First-principles data

When the (10-10) surface of hexagonal TaCo3 intermetallic in P63/mmc (8.8-Å-thick slab) is calculated with r2SCAN, the calculated electronic band gap is 0.0 eV.
When orthorhombic Ti2Pd intermetallic in Fmmm is calculated with HSE06, the calculated electronic band gap is 0.0 eV.
When monoclinic As3Bi2La8PTe2 in C2/m is calculated with HSE12s, the calculated electronic band gap is 0.0 eV.
When the (010) surface of orthorhombic Ca2Ni intermetallic in Pnma (5.9-Å-thick slab) is calculated with HSE12s, the calculated electronic band gap is 0.0 eV.
We ran PBEsol on HfNbAu in P4/nmm and found that its calculated electronic band gap is 0.0 eV.
When the (11-20) surface of rhombohedral Zr2TiVN4 (zirconium titanium vanadium nitride) in R3m (6.2-Å-thick slab) is calculated with HSE06, the calculated electronic band gap is 0.0 eV.
When the (10-10) surface of rhombohedral BaPdGe2 (barium palladium germanide) in R-3m (12.4-Å-thick slab) is calculated with PBEsol, the calculated electronic band gap is 0.0 eV.
We ran HSE06 on the (001) surface of barite (BaO4S) (3.6-Å-thick slab) and found that its calculated electronic band gap is 5.9 eV.
When the (100) surface of tetragonal Na3GaI4 (sodium gallium iodide) in I4/mmm (16.0-Å-thick slab) is calculated with WC, the calculated electronic band gap is 2.4 eV.
In experiments on Cr3B2 (phase not stated), the band gap is 0 eV (metallic, no gap). When tetragonal Cr3B2 (chromium boride) in P4/mbm is calculated with r2SCAN, the calculated electronic band gap is 0.0 eV.
Experiment gives bulk O3U (phase not stated) a band gap of 2.3 eV. When the (100) surface of high-pressure O3U (5.2-Å-thick slab) is calculated with r2SCAN, the calculated electronic band gap is 2.3 eV.
When the (110) surface of tetragonal Ti3Ru intermetallic in P4/mmm (4.3-Å-thick slab) is calculated with r2SCAN+SOC, the calculated electronic band gap is 0.0 eV.
When the (110) surface of tetragonal Ni4Zn intermetallic in I4/m (7.8-Å-thick slab) is calculated with HSE06, the calculated electronic band gap is 0.0 eV.
When the (001) surface of tetragonal NbNiGe (niobium nickel germanide) in I4/mmm (12.9-Å-thick slab) is calculated with HSEsol, the calculated electronic band gap is 0.0 eV.
When cubic SrCaGe (strontium calcium germanide) in F-43m is calculated with HSE06, the calculated electronic band gap is 0.9 eV.
We ran HSE06 on the (110) surface of tetragonal Sc2TiAs3 (scandium titanium arsenide) in I4/mmm (10.6-Å-thick slab) and found that its calculated electronic band gap is 0.0 eV.
When the (100) surface of La2Y2Ge2O in I4/mmm (9.1 Å film) is calculated with r2SCAN+D3(BJ)-ATM, the calculated electronic band gap is 0.0 eV.
When the (111) surface of cubic Rb2MnI6 (rubidium manganese iodide) in Fm-3m (6.4-Å-thick slab) is calculated with HISS, the calculated electronic band gap is 0.5 eV.
When HgGeSe in P21/m is calculated with HSE06, the calculated electronic band gap is 0.0 eV.
Experiment gives bulk HoVO4 (I41/amd) a band gap of 3.79 eV (optical absorption). When the (100) surface of tetragonal HoVO4 (holmium vanadium oxide) in I41/amd (3.6-Å-thick slab) is calculated with PBEsol+U+SOC, the calculated electronic band gap is 3.6 eV.
We ran HISS on the (0001) surface of rhombohedral Ni3Ge2 (nickel germanide) in R-3m (6.1-Å-thick slab) and found that its calculated electronic band gap is 0.0 eV.
We ran LDA on monoclinic SeTeZr in Cm and found that its calculated electronic band gap is 0.0 eV.
When the (100) surface of Ge9C in Imm2 (5.8 Å film) is calculated with HSE06, the calculated electronic band gap is 0.0 eV.
We ran PBEsol on the (010) surface of monoclinic Fe2O7P2 in C2/m (4.0-Å-thick slab) and found that its calculated electronic band gap is 0.7 eV.
We ran HSE06 on the (10-11) surface of rhombohedral Cr2Pd2C (chromium palladium carbide) in R-3m (7.2-Å-thick slab) and found that its calculated electronic band gap is 0.0 eV.
When the (100) surface of Mg2LaZn2 in I4/mmm (6.5 Å film) is calculated with HSE06, the calculated electronic band gap is 0.0 eV.
When the (100) surface of monoclinic TiCoNi2Si2 (titanium cobalt nickel silicide) in P21/m (11.4-Å-thick slab) is calculated with HISS, the calculated electronic band gap is 0.0 eV.
We ran r2SCAN on the (110) surface of tetragonal Ti4Ru5Ga intermetallic in P4/mmm (6.5-Å-thick slab) and found that its calculated electronic band gap is 0.0 eV.
We ran r2SCAN+rVV10 on the (110) surface of cubic ZrNiCuAl intermetallic in F-43m (4.3-Å-thick slab) and found that its calculated electronic band gap is 0.2 eV.
In experiments on GeS (Pnma), the band gap is 1.69 eV (orthorhombic layered, 80 K, optical absorption). When orthorhombic GeS in Pnma is calculated with MS2, the calculated electronic band gap is 1.3 eV.
When the (10-10) surface of hexagonal Mn2Ge (manganese germanide) in P63/mmc (3.6-Å-thick slab) is calculated with PBEsol+DMFT, the calculated electronic band gap is 0.0 eV.
When the (110) surface of CsBaIrH6 in F-43m (11.7 Å film) is calculated with WC, the calculated electronic band gap is 2.7 eV.